Simulation summary

Task: estimate the DFT-LDA result for MgNbRuAl [F-43m, no. 216].
Answer: theoretical lowest direct bandgap 0.910 eV

Task: estimate the hybrid DFT (HSE06) result for Al2B4NAs5 [Cm].
Answer: theoretical lowest direct bandgap 0.828 eV

Task: estimate the mBEEF result for SrTiSb2O8 [C2/c].
Answer: theoretical lowest direct bandgap 2.627 eV

Q: What does DFT (PBEsol) give for In2Ga3Al3As8 [P3m1, no. 156] (P3m1 order with 40% unlike pairs) (remark: doubtful: the gap is so narrow that the bands may be crossed or inverted)?
A: The theoretical lowest direct bandgap is 0.130 eV.

Task: estimate the hybrid DFT (HSE06) result for CsIn3 [I-4m2, no. 119] (-0.5% uniaxial strain along [001]).
Answer: theoretical lowest direct bandgap 0.410 eV, E(ε) − E(0) 0.176 meV atom⁻¹ and uniaxial tensile stress (negative in compression) -0.270 GPa

Q: What does DFT (r2SCAN) give for Cs2MgSnSe4 [I-42m, no. 121] (on the lattice of Cs2MgSnTe4)?
A: The theoretical lowest direct bandgap is 2.069 eV.

Task: estimate the HSE06+D3(BJ) result for C26H10N4Te4 [P-1, no. 2].
Answer: theoretical lowest direct bandgap 0.549 eV and m_h* (harmonic average over directions) 1.081 m_e

Q: What does DD-r2SCANH give for C2H7N3S2 [P-1, no. 2] (at 1 GPa)?
A: The theoretical lowest direct bandgap is 3.297 eV.

Q: What does evGW0@r2SCAN give for Hf2PtS2Se4 [Cm, no. 8]?
A: The theoretical lowest direct bandgap is 1.839 eV.

Q: What does hybrid DFT (HSE06) give for Li5PSe [P4/mmm]?
A: The theoretical lowest direct bandgap is 2.840 eV.

Task: estimate the DFT (r2SCAN) result for Sn4SSe2Te [R3m, no. 160].
Answer: theoretical lowest direct bandgap 0.298 eV

Q: What does hybrid DFT (HSE06) give for Ti2Se3Te [P3m1, no. 156]?
A: The theoretical lowest direct bandgap is 0.781 eV.

Task: estimate the HSE06+D3(BJ) result for C6H14N2Te10 [P-1, no. 2] (-1.6% uniaxial strain along [100]).
Answer: theoretical lowest direct bandgap 1.491 eV

Q: What does DFT (r2SCAN) give for SnHg3S4 [P-43m, no. 215] (+2% biaxial strain in the (001) plane)?
A: The theoretical lowest direct bandgap is 1.147 eV.

Task: estimate the GW (G0W0@HSE06) result for Ag2O3 [Fdd2, no. 43].
Answer: theoretical lowest direct bandgap 1.993 eV

Task: estimate the HSEsol result for MgCdAgInS4 [Cm, no. 8] (+5.4% shear strain between [001] and [010]).
Answer: theoretical lowest direct bandgap 1.415 eV and median optical transition energy E_med 6.846 eV

Q: What does HSE06+D3(BJ) give for Hf3S5Te [P31m, no. 157]?
A: The theoretical lowest direct bandgap is 1.991 eV.

Task: estimate the revM06 result for rock-salt YN (+1.6% biaxial strain in the (110) plane, other dimensions held).
Answer: theoretical lowest direct bandgap 3.285 eV, E(ε) − E(0) 9.454 meV atom⁻¹ and mean in-plane stress σ_∥ (positive = tensile) 6.510 GPa
As measured, unstrained YN (Fm-3m) has a smallest direct gap of 1.45 eV (powder, optical absorption edge).

Task: estimate the B3LYP result for C9H5N [P-1, no. 2] (at 3 GPa).
Answer: theoretical lowest direct bandgap 4.199 eV

Q: What does TPSSh give for In2Si2O7 [P2_1/m, no. 11]?
A: The theoretical lowest direct bandgap is 3.752 eV.

Task: estimate the HSE06+D3 result for C6H11NSe5 [P1, no. 1].
Answer: theoretical lowest direct bandgap 2.442 eV

Q: What does GW (G0W0@HSE06) give for SiC2N4 [Pn-3m, no. 224] (remark: doubtful: the step to a band edge, which was taken from another method's bands, may not hold here)?
A: The theoretical lowest direct bandgap is 6.719 eV.

Task: estimate the mBEEF result for Pb2HfS4 [Pbam].
Answer: theoretical lowest direct bandgap 1.766 eV

Task: estimate the HSEsol result for LaScO2Se [Cmcm] (+1.2% uniaxial strain along [100]).
Answer: theoretical lowest direct bandgap 3.094 eV

Q: What does DFT-LDA give for BrI [Cmcm] (started as Cmc21)?
A: The theoretical lowest direct bandgap is 1.176 eV.

Task: estimate the hybrid DFT (HSE06) result for PbClI [C2/m].
Answer: theoretical lowest direct bandgap 3.325 eV

Task: estimate the BEEF-vdW result for C34H28N4 [C2/m, no. 12] (at 6 GPa).
Answer: theoretical lowest direct bandgap 0.938 eV

Task: estimate the DD-r2SCANH result for Al4GaP5 [I-4, no. 82].
Answer: theoretical lowest direct bandgap 2.968 eV

Task: estimate the WC result for Ni2In-type SrH2.
Answer: theoretical lowest direct bandgap 2.762 eV

Task: estimate the DFT (r2SCAN) result for Ti3SnO8 [P2] (-0.75% uniaxial strain along [100]).
Answer: theoretical lowest direct bandgap 2.970 eV

Task: estimate the RS-DDH result for BaSrAu2S2Cl2 [P4mm, no. 99].
Answer: theoretical lowest direct bandgap 1.641 eV

Q: What does hybrid DFT (HSE06) give for K2GaBSe4 [Ama2, no. 40]?
A: The theoretical lowest direct bandgap is 1.682 eV.